Computed values

Calculations on ThCr2Si2-type BaNi<sub>2</sub>As<sub>2</sub> with r2SCAN+rVV10, from the optical spectrum yield a Drude plasma energy ħω_p of 4.58 eV. Measurements on it find a plasma energy of 4.33 eV (roughly, in the basal plane, from the sum rule up to 7,500 cm⁻¹, at 300 K, by optical reflectance, on a single crystal).
Calculations on GdCo12B6 [R-3m] with r²SCAN yield a net magnetic moment μ of 0.13 μ_B/atom. As measured, it has a saturation moment per atom of 0.0884 μB (17 K, at 10 T).
With HSE06, on the structure from r2SCAN, of the electrons alone, at long wavelengths, we obtain for ordered Mg<sub>0.5</sub>Cd<sub>0.5</sub>O [R-3m, rhombohedral] a HSE06 birefringence of 0.032 and a n<sub>HSE06</sub> of 1.995.
Calculations on K<sub>4</sub>Pd(PO<sub>4</sub>)<sub>2</sub> [P-1, triclinic] with HSE06 yield a calculated smallest direct gap of 3.98 eV.
With r²SCAN, we obtain for ordered K<sub>0.5</sub>Li<sub>0.5</sub>PO<sub>3</sub> [C2/c, monoclinic] an E<sub>f</sub> of -2.46 eV atom⁻¹.
Calculations on AlGeO<sub>3</sub> [P-31m, trigonal] (gap: HSE06, wavelength: 193, thickness: 500) with r2SCAN with independent particles and HSE06's gap yield a polarization-dependent absorption edge shift of 0.81 eV, a linear absorption coefficient at a wavelength of 193 nm of 31.07 per μm, a theoretical maximum solar cell efficiency for a film 500 nm thick of 0.0 %, a high-frequency dielectric constant ε<sub>∞</sub> in the independent-particle approximation of 3.18 and a V-number of 42.5.
With r²SCAN, we obtain for Mg<sub>2</sub>ScO<sub>3</sub> [Immm, orthorhombic] an E<sub>f</sub> of -2.87 eV atom⁻¹.
Calculations on SrLa<sub>3</sub>Te<sub>4</sub> [Cmmm, orthorhombic] with PBEsol yield an E<sub>f</sub> of -1.61 eV atom⁻¹.
With linear response in r2SCAN, we obtain for La<sub>7</sub>Pd<sub>3</sub> [P6<sub>3</sub>mc, hexagonal] a λ<sub>ep</sub> (r2SCAN, with any SOC correction) of 0.81.
With r2SCAN+rVV10, we obtain for the (210) surface of RbClO4 [Pnma] an E<sub>vac</sub> − E<sub>VBM</sub> of 7.57 eV.
With the Bethe-Salpeter equation (on r2SCAN's bands), we obtain for Zr<sub>3</sub>GeO<sub>8</sub> [I-42m, tetragonal] a S<sub>1</sub> exciton binding energy (BSE) of 0.748 eV, an E(S<sub>1</sub>) − E(T<sub>1</sub>) of 42.9 meV and an E(first non-dark singlet) − E(S<sub>1</sub>) of 0.000 meV.
Calculations on Th3Ru2Al4 [P-6] with r²SCAN yield a calculated bandgap energy of 0.00 eV.
With r²SCAN, we obtain for the (20-21) surface plane of Fe<sub>2</sub>Ge [P-62m, hexagonal] a specific surface energy of 1.34 J/m^2.
Calculations on Ho<sub>2</sub>IrCu [P2<sub>1</sub>/m, monoclinic] with r²SCAN yield a minimum over directions of the r2SCAN phonon-limited resistivity ρ at room temperature of 29.18 μΩ-cm.
With Boltzmann equation in r2SCAN, we obtain for Bi<sub>4</sub>Ta<sub>2</sub>O<sub>11</sub> [P-1, triclinic] a r2SCAN BTE coherent share of κ<sub>lat</sub> at room temperature of 50.65 %, a ratio of maximum to minimum directional lattice thermal conductivity at room temperature from the Boltzmann transport equation with the r2SCAN functional of 1.59, a 300 K lattice thermal conductivity (LTC) in the lowest-κ direction from r2SCAN Boltzmann transport calculations of 1.20 W/m-K, a mean fractional phonon linewidth at room temperature from r²SCAN Boltzmann transport calculations of 6.10 % and an average lattice thermal conductivity at room temperature (r2SCAN) of 1.55 W/m-K.
With DD-r2SCANH with spin-orbit coupling, we obtain for Sr3P14 [P21/c] a calculated bandgap energy of 2.79 eV.
With r²SCAN, we obtain for the (101) surface plane of ThIr<sub>2</sub>Ge<sub>2</sub> [P4/nmm, tetragonal] a specific surface energy of 1.54 J/m^2.
With r2SCAN+rVV10, we obtain for Mg2Ga2Se5 [P-3m1] a κ<sub>L</sub> along a at room temperature (BTE, r2SCAN) of 7.50 W/m-K, a κ<sub>lat</sub>,b (300 K, BTE, r2SCAN) of 7.50 W/m-K, a c-axis lattice thermal conductivity at room temperature from the Boltzmann transport equation with r2SCAN of 1.00 W/m-K, a cutoff MFP giving half of the total lattice thermal conductivity at room temperature by the BTE with the r2SCAN meta-GGA of 31.3 nm, a direction-averaged phonon thermal conductivity of the isotopically pure crystal at room temperature from the Boltzmann transport equation with r2SCAN of 5.46 W/m-K and a fractional four-phonon contribution to the inverse lifetime of heat-carrying phonons at room temperature from Boltzmann transport theory at the r2SCAN level of 8.3 %.
Calculations on AgSbSiO<sub>5</sub> [Pnna, orthorhombic] (gap: G0W0, wavelength: 589, thickness: 500) with r²SCAN yield a calculated Kane energy at the minimum direct band gap of 0.00 eV.
With r2SCAN+rVV10, we obtain for chalcopyrite CdSnAs<sub>2</sub> a daylight transmittance at a film thickness of 10 nm of 36 %, a negative of the ratio of the real to the imaginary part of the permittivity at 633 nm of 0.00, a reflectance R at λ = 633 nm of 43 %, a variation of reflectance R with polarisation at 633 nm of 1 points and a color coordinate difference a* − b* of -0.7.
With r²SCAN, we obtain for Y<sub>2</sub>Zn<sub>17</sub> [R-3m, rhombohedral] a volume per atom of 15.5 Å³ per atom. In the lab, it shows a volume of 16.07 Å³/atom (diffraction).
With r2SCAN+rVV10, we obtain for LaC [I4/mmm, tetragonal] an incompressibility of 82 GPa.
With r2SCAN+rVV10, we obtain for Na<sub>2</sub>Se<sub>2</sub> [P6<sub>3</sub>/mmc, hexagonal] a shear modulus of 14 GPa and a Young's modulus of 36 GPa.
Calculations on the (331) surface plane of C15 ZrW<sub>2</sub> with r²SCAN yield an electron work function of 3.73 eV.
Calculations on Cu<sub>2</sub>SiSe<sub>3</sub> [Cc, monoclinic] with r²SCAN yield a calculated density of 5.25 g/cm3, a ΔE vs. competing phases of 19 meV/atom and an energy of cohesion of 3.69 eV atom⁻¹. When Cu2SiSe3 (Cc) is measured, the density is 5.15 g/cm³ (β, monoclinic).
Calculations on delafossite CuFeO2 [R-3m] (temperature: 300, mass of: Cu, mass: 12.0) with Boltzmann equation in r2SCAN+U, with Cu's mass set to 12 yield a r2SCAN+U BTE mode-averaged phonon linewidth normalized by frequency at room temperature with mass substitution on one element of 1.70 %, a κ<sub>C</sub>/(κ<sub>P</sub> + κ<sub>C</sub>) at room temperature (phonon BTE, r2SCAN+U, mass substitution on one element) of 1.00 %, a τ<sub>4ph</sub>⁻¹/τ<sub>tot</sub>⁻¹ of heat-carrying modes (300 K, BTE, r²SCAN+U, modified mass for one element) of 11.0 % and a mean free path above which phonons carry half of the heat at room temperature (Boltzmann transport equation, r²SCAN+U, altered mass for one element) of 93.1 nm.
With r2SCAN+rVV10, from the optical spectrum, we obtain for Li<sub>3</sub>YIn<sub>4</sub> [R-3m, rhombohedral] a Drude plasma energy ħω_p of 4.88 eV.
With r²SCAN, we obtain for MnFeSi [P-3m1] a shear modulus of 81 GPa and a Young's modulus of 203 GPa.
With r²SCAN, we obtain for Sr<sub>3</sub>Hf<sub>2</sub>O<sub>7</sub> [Cmc2<sub>1</sub>, orthorhombic] a r2SCAN-calculated ε<sub>inf</sub> of 3.87.
With r²SCAN, we obtain for chalcopyrite ZnSnAs<sub>2</sub> (temperature: 300) a c-axis lattice thermal conductivity at room temperature from the Boltzmann transport equation with r2SCAN of 18.13 W/m-K. In the lab, it shows a thermal conductivity of 15 W/(m K) (chalcopyrite, 300 K).
With HSE06, we obtain for MgAl2GeN4 [I-42m] (temperature: 300) a HSE06 κ<sub>ph</sub>(300 K) along the crystallographic c axis from the Peierls–Boltzmann equation of 90.48 W/m-K.
Calculations on HgBiP [P3m1] with optB86b-vdW yield a volume per atom of 26.3 Å³ per atom.